{"formula": "Mg5Ga", "sg": "R32", "xc": "LDA", "density of electronic states g(E) within roughly 0.2 eV on either side of the Fermi level [states/eV per atom]": 0.402}
{"formula": "Lu2SSi", "sg": "R-3m", "xc": "LDA", "density of electronic states g(E) within roughly 0.2 eV on either side of the Fermi level [states/eV per atom]": 0.289, "⟨v_F⟩ [10⁵ m/s]": 4.613}
{"formula": "NiB4", "sg": "R-3m", "case": "-1% biaxial strain in the (0001) plane", "xc": "GGA-PBEsol", "density of electronic states g(E) within roughly 0.2 eV on either side of the Fermi level [states/eV per atom]": 0.171, "E_strained − E_unstrained [meV atom⁻¹]": 1.899, "average in-plane stress (tensile positive) [GPa]": -4.217}
{"formula": "D03-ordered triiron aluminide", "xc": "AM05", "density of electronic states g(E) within roughly 0.2 eV on either side of the Fermi level [states/eV per atom]": 0.882, "⟨v_F⟩ [10⁵ m/s]": 2.425, "spin polarisation near the Fermi level [%]": -39.31, "maximum local spin moment [μ_B]": 2.321, "measured": "ordered moment 2.14 μB (for Fe, Fe I site)"}
{"formula": "ordered Ti0.25Zr0.75N", "sg": "Pmmm", "xc": "SOGGA11", "density of electronic states g(E) within roughly 0.2 eV on either side of the Fermi level [states/eV per atom]": 0.359}
{"formula": "CoNiPt2", "sg": "P2/m", "case": "under biaxial strain of -1.2% in the (001) plane", "xc": "WC", "density of electronic states g(E) within roughly 0.2 eV on either side of the Fermi level [states/eV per atom]": 1.268, "⟨v_F⟩ [10⁵ m/s]": 2.935, "spin polarisation near the Fermi level [%]": -68.10, "maximum local spin moment [μ_B]": 1.931}
{"formula": "Ga2PdRh3", "sg": "P-3m1", "xc": "vdW-DF2", "density of electronic states g(E) within roughly 0.2 eV on either side of the Fermi level [states/eV per atom]": 0.677}
{"formula": "AgCaRh", "sg": "Imma", "xc": "LDA", "density of electronic states g(E) within roughly 0.2 eV on either side of the Fermi level [states/eV per atom]": 0.754}
{"formula": "Mo5NbRu2", "sg": "I4/mmm", "xc": "GGA-PBEsol", "density of electronic states g(E) within roughly 0.2 eV on either side of the Fermi level [states/eV per atom]": 1.201, "arithmetic mean of the Voigt and Reuss shear moduli [GPa]": 89.16, "E_Hill [GPa]": 241.4, "elastic constant C11 [GPa]": 383.5, "elastic constant C12 [GPa]": 207.8, "elastic constant C13 [GPa]": 235.0}
{"formula": "AlCuNi", "sg": "Imma", "case": "fixed TiCuAl cell", "xc": "SOGGA", "density of electronic states g(E) within roughly 0.2 eV on either side of the Fermi level [states/eV per atom]": 0.560}
{"formula": "CN3Nb2Ta2", "sg": "P3m1", "case": "fixed Nb2Mo2CN3 cell", "xc": "optB88-vdW", "density of electronic states g(E) within roughly 0.2 eV on either side of the Fermi level [states/eV per atom]": 0.497}
{"formula": "BHf2Ru6", "sg": "Fm-3m", "xc": "HSE", "density of electronic states g(E) within roughly 0.2 eV on either side of the Fermi level [states/eV per atom]": 0.808}
{"formula": "Cu3Ir2Pt", "sg": "P-6m2", "case": "fixed PtNi2Cu3 cell", "xc": "r²SCAN", "density of electronic states g(E) within roughly 0.2 eV on either side of the Fermi level [states/eV per atom]": 0.920}
{"formula": "CHf4N3", "sg": "P-3m1", "xc": "r2SCAN+SOC", "density of electronic states g(E) within roughly 0.2 eV on either side of the Fermi level [states/eV per atom]": 0.226}
{"formula": "AlCo2Cu2", "sg": "I4/mmm", "xc": "WC", "density of electronic states g(E) within roughly 0.2 eV on either side of the Fermi level [states/eV per atom]": 1.000, "spin polarisation near the Fermi level [%]": -58.13, "maximum local spin moment [μ_B]": 0.632}
{"formula": "Mo2Ru", "sg": "I4/mmm", "case": "fixed Ta2Ru cell", "xc": "HSEsol", "density of electronic states g(E) within roughly 0.2 eV on either side of the Fermi level [states/eV per atom]": 0.894, "⟨v_F⟩ [10⁵ m/s]": 5.049}
{"formula": "Cu8Ru", "sg": "I4/mmm", "case": "at 6 gigapascals", "xc": "GGA-PBEsol", "density of electronic states g(E) within roughly 0.2 eV on either side of the Fermi level [states/eV per atom]": 0.665}
{"formula": "Au3Ir", "sg": "I4/mmm", "xc": "r2SCAN+rVV10", "density of electronic states g(E) within roughly 0.2 eV on either side of the Fermi level [states/eV per atom]": 1.006, "⟨v_F⟩ [10⁵ m/s]": 2.782, "isotropically averaged Drude plasma energy [eV]": 4.333, "intraband plasma energy for polarisation parallel to the basal plane [eV]": 4.571, "c-axis Drude plasma frequency [eV]": 3.814, "ρ × λ (directional average) [10⁻¹⁶ Ω m²]": 11.44}
{"formula": "V2CPb", "sg": "P63/mmc", "case": "on the lattice of V2CSn", "xc": "LDA", "density of electronic states g(E) within roughly 0.2 eV on either side of the Fermi level [states/eV per atom]": 0.657}
{"formula": "Heusler AlCo2Ta", "case": "ε = -2.25% along [110], all other strain components zero", "xc": "WC", "density of electronic states g(E) within roughly 0.2 eV on either side of the Fermi level [states/eV per atom]": 0.491, "⟨v_F⟩ [10⁵ m/s]": 2.741, "spin polarisation near the Fermi level [%]": 10.32, "maximum local spin moment [μ_B]": 0.982, "measured": "unstrained AlCo2Ta (Fm-3m): ordered moment 0.75 μB (for Co)"}
{"formula": "Pt2RhZn4", "sg": "I4/mmm", "xc": "GGA-PBEsol", "remark": "doubtful", "density of electronic states g(E) within roughly 0.2 eV on either side of the Fermi level [states/eV per atom]": 0.320}
{"formula": "S4Se2V2Zr", "sg": "P-3m1", "case": "under biaxial strain of -0.75% in the (0001) plane", "xc": "r2SCAN+rVV10", "density of electronic states g(E) within roughly 0.2 eV on either side of the Fermi level [states/eV per atom]": 0.337, "spin polarisation near the Fermi level [%]": 84.39, "maximum local spin moment [μ_B]": 1.260, "E_strained − E_unstrained [meV atom⁻¹]": 0.943, "average in-plane stress (tensile positive) [GPa]": -1.133}
{"formula": "WFeCoSi", "sg": "F-43m", "xc": "WC", "density of electronic states g(E) within roughly 0.2 eV on either side of the Fermi level [states/eV per atom]": 1.005, "⟨v_F⟩ [10⁵ m/s]": 2.366, "spin polarisation near the Fermi level [%]": -21.34, "maximum local spin moment [μ_B]": 1.211}
{"formula": "NbPdS2", "sg": "P-6m2", "xc": "OFR2", "density of electronic states g(E) within roughly 0.2 eV on either side of the Fermi level [states/eV per atom]": 0.511, "⟨v_F⟩ [10⁵ m/s]": 3.461}
{"formula": "Au3Ca2Si", "sg": "R-3m", "xc": "LDA", "density of electronic states g(E) within roughly 0.2 eV on either side of the Fermi level [states/eV per atom]": 0.369}
{"formula": "ordered La2Sc2Se0.5S0.5", "sg": "C2/m", "case": "fixed La4Al4SeS cell", "xc": "rev-vdW-DF2", "density of electronic states g(E) within roughly 0.2 eV on either side of the Fermi level [states/eV per atom]": 1.446}
{"formula": "Fe5Ni", "sg": "P4/mmm", "case": "ε = +3% along [001], all other strain components zero", "xc": "rev-vdW-DF2", "remark": "not the ground state", "density of electronic states g(E) within roughly 0.2 eV on either side of the Fermi level [states/eV per atom]": 0.876, "spin polarisation near the Fermi level [%]": -30.49, "maximum local spin moment [μ_B]": 2.472}
{"formula": "CMoO2Ta2", "sg": "Pm", "case": "fixed Ta2MoCN2 cell", "xc": "HSE", "density of electronic states g(E) within roughly 0.2 eV on either side of the Fermi level [states/eV per atom]": 0.453}
{"formula": "AgAuC2Ir2Lu4", "sg": "I4/mmm", "case": "strained +2.25% in shear between [100] and [001]", "xc": "HSE", "density of electronic states g(E) within roughly 0.2 eV on either side of the Fermi level [states/eV per atom]": 0.209, "E_strained − E_unstrained [meV atom⁻¹]": 1.429, "τ [GPa]": 1.115}
{"formula": "ordered TiSi0.75Ge0.25", "sg": "C2/m", "xc": "LDA", "density of electronic states g(E) within roughly 0.2 eV on either side of the Fermi level [states/eV per atom]": 0.593}
{"formula": "Cu2O5Zn3", "sg": "R3m", "xc": "HSEsol", "density of electronic states g(E) within roughly 0.2 eV on either side of the Fermi level [states/eV per atom]": 0.279}
{"formula": "AuBa2Sb", "sg": "Amm2", "xc": "SCAN", "density of electronic states g(E) within roughly 0.2 eV on either side of the Fermi level [states/eV per atom]": 0.265, "⟨v_F⟩ [10⁵ m/s]": 2.274}